Computed values

Calculations on InAl2P3 [I-4m2, no. 119] (on the lattice of InAl2As3) with PBE0@PBE yield a calculated direct band gap of 2.762 eV.
Calculations on Ga4PAs3 [R3m, no. 160] with PBE0 yield a calculated direct band gap of 1.907 eV. When Ga4PAs3 (alloy, F-43m) is measured, the band gap is 1.72 eV (film, photoluminescence).
Calculations on SnSi5Ge6 [Pmm2] with HSE06 hybrid DFT (remark: doubtful: the step to a band edge, which was taken from another method's bands, may not hold here) yield a calculated direct band gap of 0.798 eV.
With GW (G0W0 from PBE), we obtain for β-H2CdO2 (-1.6% biaxial strain in the (0001) plane) a calculated direct band gap of 3.831 eV.
Calculations on ZnGeN2 [R3m, no. 160] with HSE06 hybrid DFT yield a calculated direct band gap of 0.334 eV. In experiments on ZnGeN2 (Pna21), the band gap is 3.2 eV.
Calculations on ZrS2 [Pca21, no. 29] (+1.5% uniaxial strain along [100], other dimensions held) with GFN1-xTB (tight binding) yield a calculated direct band gap of 0.685 eV.
With DFT (PBEsol), we obtain for In2GaAlO6 [R3, no. 146] (+2.4% biaxial strain in the (0001) plane) a calculated direct band gap of 1.976 eV.
With GW (G0W0 from PBE), we obtain for GeSi3O8 [Immm] (at 8 GPa) a calculated direct band gap of 7.019 eV.
Calculations on NaLaTi2O6 [P4/mmm, no. 123] with r2SCAN meta-GGA yield a calculated direct band gap of 2.641 eV.
Calculations on a two-dimensional (2D) nanosheet of ZnPb2O3 with HSE06 hybrid DFT yield a calculated direct band gap of 3.268 eV.
With PBE0@PBE, we obtain for gamma-InSe (+1% uniaxial strain along [0001]) a calculated direct band gap of 1.213 eV. Experimentally, unstrained InSe (rhombohedral, R3m) has a smallest direct gap of 1.35 eV.
Calculations on CdZnSe2 [Pmc21, no. 26] with HSE06@PBE yield a calculated direct band gap of 1.623 eV. Measurements on CdZnSe2 (alloy, F-43m) find a band gap of 2.1 eV (experimental value quoted from Adachi's 2009 compilation).
With PBE+D3(BJ), we obtain for Ga2TeSe [P3m1, no. 156] (-0.8% uniaxial strain along [11-20]) a calculated direct band gap of 0.225 eV. In experiments on GaTe0.5Se0.5 (alloy, monoclinic, C2/m), the band gap is 1.8 eV (nanostructure, photoluminescence).
Calculations on MgF2 [Imma, no. 74] (started as Imma) with GW (G0W0 from PBE) yield a calculated direct band gap of 11.08 eV. When MgF2 (P42/mnm) is measured, the band gap is 12.4 eV (reflectance).
With GW (G0W0 from LDA), we obtain for K3Cl2I [P-6m2, no. 187] (at 6 GPa) a calculated direct band gap of 5.507 eV.
Calculations on HfSnO4 [Cmmm] (+3% biaxial strain in the (001) plane) with DFT-LDA yield a calculated direct band gap of 2.176 eV.
Calculations on luzonite-type InGa3N4 with PBE0 yield a calculated direct band gap of 2.565 eV. In the lab, InGa3N4 (alloy, P63mc) shows a band gap of 2.55 eV (film, 105 nm, 295 K, optical transmission).
Calculations on InMgBiH6 [P3m1, no. 156] with GW (G0W0 from PBE) yield a calculated direct band gap of 1.865 eV.
Calculations on Al7P3As2Sb2 [R3m, no. 160] with B3LYP yield a calculated direct band gap of 1.900 eV.
With HSE06@PBE, we obtain for Pb8S2Se3Te3 [Pmm2] a calculated direct band gap of 0.825 eV.
With DFT (PBEsol), we obtain for Cs2SnBr6 [Fm-3m, no. 225] (on the lattice of Cs2SnCl6) a calculated direct band gap of 0.922 eV.
With r2SCAN meta-GGA, we obtain for NaLiAg2In4S8 [C2, no. 5] (+4.5% biaxial strain in the (001) plane, other dimensions held) a calculated direct band gap of 1.480 eV.
Calculations on Ag3AsS3 [R3c] with DFT (PBEsol) yield a calculated direct band gap of 1.406 eV. Experiment gives it a smallest direct gap of 2.17 eV (optical absorption).
Calculations on GeBi2Sb2Te7 [P3m1, no. 156] (+0.75% shear strain between [1-100] and [0001]) with HSE06@PBE (remark: doubtful: the step to a band edge, which was taken from another method's bands, may not hold here) yield a calculated direct band gap of 0.462 eV.
Calculations on 3C-SiC (+2.4% uniaxial strain along [001]) with DFT-LDA yield a calculated direct band gap of 4.496 eV. Experimentally, unstrained SiC (cubic, F-43m) has a smallest direct gap of 6.0 eV (300 K).
Calculations on SnGeO4 [Cmmm, no. 65] (+3% uniaxial strain along [001], other dimensions held) with HSEsol yield a calculated direct band gap of 2.255 eV.
Calculations on HgAsNI2 [Amm2, no. 38] with HSE06@PBE yield a calculated direct band gap of 2.177 eV.
Calculations on WMoS2Se2 [P-6m2] (-0.5% biaxial strain in the (0001) plane) with PBEsol+D3(BJ)-ATM yield a calculated direct band gap of 1.371 eV. As measured, WMoS2Se2 (alloy, P63/mmc) has an optical gap of 1.74 eV (nanostructure, UV-Vis absorbance).
Calculations on rocksalt ScN (+2.25% shear strain between [110] and [001]) with r2SCAN meta-GGA yield a calculated direct band gap of 1.224 eV. Experimentally, unstrained ScN (rock-salt, Fm-3m) has a smallest direct gap of 2.1 eV.
Calculations on BaPt2S3 [P41212, no. 92] (-0.8% biaxial strain in the (001) plane) with DFT (PBE) yield a calculated direct band gap of 1.253 eV.
Calculations on GeF2 [P212121, no. 19] with DFT-LDA yield a calculated direct band gap of 4.234 eV.
Calculations on Ga5PAs4 [R3m, no. 160] with DFT (PBE) yield a calculated direct band gap of 0.630 eV. Measurements on GaP0.2As0.8 (alloy, F-43m) find a band gap of 1.67 eV (polycrystal, 1e+17 carriers per cm³, 300 K, direct, electroreflectance).